Computed values

DFT-r2SCAN predicts that hexagonal Li1 O1 Rb1 [P63/mmc] has a volume of 15.3 Å³/atom. When Li1 O1 Rb1 (Pnma) is measured, the volume is 17.11 Å³/atom (diffraction).